{"compound": "Na2Nb4O11", "space_group": "R-3c, #167", "method": "HSE", "V/N [Å3/atom]": 11.9, "measured": "Na2Nb4O11 (C2/c): volume 12.01 Å³/atom (diffraction)"}
{"compound": "CoNTh", "space_group": "Cmcm, #63", "method": "r²SCAN", "V/N [Å3/atom]": 16.1}
{"compound": "LiNi2N", "space_group": "P4/mmm", "method": "r²SCAN", "V/N [Å3/atom]": 13.3}
{"compound": "BaCs4O12U3", "space_group": "R-3m, #166", "method": "r²SCAN", "V/N [Å3/atom]": 18.7}
{"compound": "I4Na2Pb", "space_group": "I4/mmm, #139", "method": "r²SCAN", "V/N [Å3/atom]": 38.9}
{"compound": "FeRe3Sc2", "space_group": "P63/mmc, #194", "method": "r²SCAN", "V/N [Å3/atom]": 16.5}
{"compound": "Al2CrVO6", "space_group": "R3", "method": "r2SCAN+U", "V/N [Å3/atom]": 9.2}
{"compound": "LiNi2FeO4", "space_group": "P2/m", "method": "r2SCAN+U", "V/N [Å3/atom]": 9.0}
{"compound": "AgIn2AsTe2", "space_group": "I-4m2", "method": "r2SCAN+rVV10", "V/N [Å3/atom]": 31.6}
{"compound": "Ge5NiTm3", "space_group": "R32, #155", "method": "GGA-PBE", "V/N [Å3/atom]": 19.7}
{"compound": "Ir3Lu2Ni", "space_group": "R-3m, #166", "method": "GGA-PBE", "V/N [Å3/atom]": 16.9}
{"compound": "FOV", "space_group": "P21/m, #11", "method": "r2SCAN+rVV10", "V/N [Å3/atom]": 9.9}
{"compound": "TbMg6", "space_group": "R-3m", "method": "GGA-PBE", "V/N [Å3/atom]": 24.3}
{"compound": "NaNi2BeAs", "space_group": "P4/nmm", "method": "r2SCAN+rVV10", "V/N [Å3/atom]": 13.6}
{"compound": "ordered LaTe0.5S1.5", "space_group": "Pma2, #28", "method": "r2SCAN+rVV10", "V/N [Å3/atom]": 25.0}
{"compound": "Au3O2Rb", "space_group": "P-3m1, #164", "method": "GGA-PBE", "V/N [Å3/atom]": 27.1}